DFT results

- CdPbS2 [P-4m2]: MS2 hole effective mass (harmonic mean over directions) 0.830 m0
- CrB-type VB [Cmcm]: r2SCAN meta-GGA V/N 9 Å³/atom [measured: volume 9.43 Å³/atom (diffraction)]